{"compound": "ordered LiBa0.5Sr0.5Br3", "space_group": "P4/mmm", "method": "PET-MAD-S 1.6 (machine-learned potential)", "ΔHf [eV/atom]": -2.16}
{"compound": "LiPb2Zr", "space_group": "P4/nmm", "method": "PET-MAD-S 1.6 (machine-learned potential)", "lowest zone-center optical phonon frequency (negative if imaginary) [cm-1]": 36.67}
{"compound": "elemental iron", "space_group": "Im-3m", "system": "initial space group Fmmm, No. 69", "measured": "density = 7.87 g/cm³ (α), a = 2.86 Å", "method": "DFT (LDA)", "ρ [g/cc]": 8.917, "mean nearest-neighbour (NN) spacing [Å]": 2.382, "a [Å]": 2.750, "minimum distance from Fe to any other atom [Å]": 2.382}
{"compound": "2H-gallium(III) antimonide", "system": "-2% isotropic strain within the (10-10) plane", "method": "DFT-r2SCAN", "strain energy [meV per atom]": 8.883, "average in-plane stress (tensile positive) [GPa]": -2.579}
{"compound": "Al5GaSb6", "space_group": "Pmm2", "method": "PBE0", "theoretical Eg (direct) [eV]": 2.397}
{"compound": "Hg2Te3Zn", "space_group": "C2", "method": "DFT-PBE", "remark": "doubtful", "hole conductivity effective mass (directional harmonic mean) [m_e]": 0.520}
{"compound": "Ni3Ta", "space_group": "Pmmn", "system": "under uniaxial strain of -3.6% in the [010] direction", "measured": "unstrained Ni3Ta (Pmmn): volume = 12.22 Å³/atom (diffraction)", "method": "PET-OMat-S (machine-learned potential)", "atomic volume [Å³/atom]": 12.1}
{"compound": "FeMn2Ni9", "space_group": "Cmmm", "system": "-1% isotropic strain within the (001) plane", "method": "MACE-MPA-0 (machine-learned potential)", "strain energy [meV per atom]": 2.137, "average in-plane stress (tensile positive) [GPa]": -3.103}
{"compound": "α-ZrSi", "space_group": "Pnma", "system": "on the lattice of ZrGe", "method": "DFT-PBEsol", "density of states within about 0.2 eV of the Fermi energy [states/eV per atom]": 0.260}
{"compound": "Cu2InGaO4", "space_group": "P-3m1", "system": "-2% biaxial strain in the (10-10) plane", "method": "DFT-PBE", "atomic volume [Å³/atom]": 12.6}
{"compound": "Mo2NbSe8W", "space_group": "Imm2", "method": "PBE+D3(BJ)", "ΔHf [eV/atom]": -0.69}
{"compound": "copper diphosphide", "space_group": "P21/c", "system": "under uniaxial strain of +0.8% in the [010] direction", "method": "DFT (LDA)", "theoretical Eg (direct) [eV]": 0.802}
{"compound": "Bi6SeTe5", "space_group": "P3m1", "system": "-1% isotropic strain within the (0001) plane", "method": "PBE+D3(BJ)", "atomic volume [Å³/atom]": 32.6}
{"compound": "Ba2ZrTiO6", "space_group": "P4/mmm", "system": "+2.4% biaxial strain in the (001) plane, other dimensions held", "method": "DFT-PBE", "electron effective mass m* [m_e]": 0.61}
{"compound": "ordered SnS1.25Se0.75", "space_group": "Cm", "system": "Cm-ordered, unlike-pair fraction 50%", "measured": "SnS1.25Se0.75 (alloy, P-3m1): optical gap = 1.71 eV (300 K, piezoreflectance)", "method": "PBEsol0", "theoretical Eg (direct) [eV]": 2.252}
{"compound": "Rb5Cl3Br2", "space_group": "Immm", "method": "optB88-vdW", "theoretical bandgap [eV]": 4.47}
{"compound": "Fe2PtPd", "space_group": "I4/mmm", "method": "LAK", "magnetization M [μ_B/atom]": 1.75}
{"compound": "AlLa3O9Ti2", "space_group": "P4/mmm", "system": "-1% isotropic strain within the (100) plane", "method": "PET-MAD-S 1.6 (machine-learned potential)", "strain energy [meV per atom]": 2.855, "average in-plane stress (tensile positive) [GPa]": -3.939}
{"compound": "cubic CsSnI3", "space_group": "Pm-3m", "method": "DFT (LDA)", "theoretical bandgap [eV]": 0.00}
{"compound": "cubic calcium zirconium trioxide", "system": "at p = 1.5 GPa", "method": "PET-OMat-S (machine-learned potential)", "lowest zone-center optical phonon frequency (negative if imaginary) [cm-1]": -169.3}
{"compound": "Hf2MoSi8Zr", "space_group": "C222", "method": "RPBE", "remark": "doubtful: it includes the strain energy of another functional's geometry", "ΔHf [eV/atom]": -0.45}
{"compound": "aluminium antimonide", "measured": "volume = 28.86 Å³/atom (diffraction)", "method": "r²SCAN+D3(BJ)", "atomic volume [Å³/atom]": 29.0}
{"compound": "KNbO3", "space_group": "P4mm", "system": "-2.4% biaxial strain in the (001) plane, other dimensions held", "method": "DFT-PBE", "theoretical Eg (direct) [eV]": 2.604}
{"compound": "γ-phosphorus(V) nitride", "space_group": "Imm2", "measured": "volume = 9.25 Å³/atom (diffraction)", "method": "PET-OMat-S+D3(BJ) (machine-learned potential)", "atomic volume [Å³/atom]": 9.2}
{"compound": "chromium diselenide", "space_group": "P63/mmc", "method": "DFT (LDA)", "atomic volume [Å³/atom]": 17.9}
{"compound": "IrO4Rh", "space_group": "Pmn21", "system": "under uniaxial strain of +0.75% in the [100] direction", "method": "DFT-PBE", "density of states within about 0.4 eV of the Fermi energy [states/eV per atom]": 0.506}
{"compound": "ordered ScAl0.5Ga0.5O3", "space_group": "R3", "method": "PET-OMat-S (machine-learned potential)", "C44 [GPa]": 90.15, "ν (Hill average)": 0.301, "isotropic aggregate VP [km/s]": 8.304, "polycrystalline transverse sound velocity [km/s]": 4.427, "elastic Debye temperature θD [K]": 669.3}
{"compound": "cubic lead(II) zirconate", "space_group": "Pm-3m", "method": "LAK", "remark": "without LO-TO splitting", "ω_max(Γ) [cm-1]": 524}
{"compound": "AuCuSn2", "space_group": "R-3", "system": "+2% isotropic strain within the (0001) plane", "method": "PET-MAD-S 1.6 (machine-learned potential)", "strain energy [meV per atom]": 7.327, "average in-plane stress (tensile positive) [GPa]": 2.762}
{"compound": "CaISb", "space_group": "Fmmm", "method": "PET-MAD-S 1.6 (machine-learned potential)", "lowest zone-center optical phonon frequency (negative if imaginary) [cm-1]": 50.00}
{"compound": "InGa5Te6", "system": "sheet, +2.4% biaxial strain in its plane", "method": "CHGNet 0.3.0+D3(BJ) (machine-learned potential)", "strain energy [meV per atom]": 2.648, "mean in-plane stress (σxx + σyy)/2 (negative in compression) [N/m]": 0.485}
{"compound": "Co4Gd4Ge7", "space_group": "I4/mmm", "method": "PBE+U", "ΔHf [eV/atom]": -0.53}